r²SCAN run on AuLa2Si3 (P-6m2) finished: V/N = 22.7 Å^3/atom
r2SCAN-L run on NbPt2Zn (P4/mmm) finished: V/N = 15.5 Å^3/atom
GGA-PBEsol run on Mg6SeTe5 (R3), +3% biaxial strain in the (10-10) plane finished: V/N = 33.0 Å^3/atom
r2SCAN+D4 run on AlGaPoS4 (I-4) finished: V/N = 24.0 Å^3/atom
r²SCAN run on ordered Cd0.5Zn0.5PbSb0.5P1.5 (P1), at 8 GPa finished: V/N = 24.5 Å^3/atom
HSE run on MoRu5 (P-62m) finished: V/N = 13.5 Å^3/atom
PBEsol+D3(BJ) run on BrCN (Pmmn) finished: V/N = 20.5 Å^3/atom
GGA-PBEsol run on Ag4Al (Immm) finished: V/N = 16.3 Å^3/atom
HSE run on AlLaSSe (Pm) finished: V/N = 23.6 Å^3/atom
DFT-LDA run on CsCl-type potassium hydride, +2.4% biaxial strain in the (001) plane finished: V/N = 17.9 Å^3/atom [measured: unstrained KH (Fm-3m): volume = 23.15 Å³/atom (diffraction)]
r²SCAN run on AuCuLu10 (I4/mmm), +2.4% uniaxial strain along [001] finished: V/N = 26.8 Å^3/atom
PET-OMat-S (machine-learned potential) run on MgN2Zr (R-3m) finished: V/N = 11.6 Å^3/atom